{"compound": "AlInGa2O6", "space_group": "R3", "method": "SevenNet-l3i5 (machine-learned potential)", "remark": "without LO-TO splitting", "highest zone-center phonon frequency [cm⁻¹]": 653}
{"compound": "GeHfO4", "space_group": "P2_1/m", "method": "SevenNet-0 (machine-learned potential)", "remark": "without LO-TO splitting", "highest zone-center phonon frequency [cm⁻¹]": 993}
{"compound": "cubic scandium nitride", "system": "-3% (001) biaxial strain", "expt.": "ScN (Fm-3m): highest zone-centre phonon = 340.7 cm⁻¹ (film, spectroscopic ellipsometry)", "method": "PBEsol", "remark": "without LO-TO splitting", "highest zone-center phonon frequency [cm⁻¹]": 401}
{"compound": "CsCl-type YCu", "system": "lattice parameters set to YRh values", "method": "PBE", "remark": "without LO-TO splitting", "highest zone-center phonon frequency [cm⁻¹]": 154}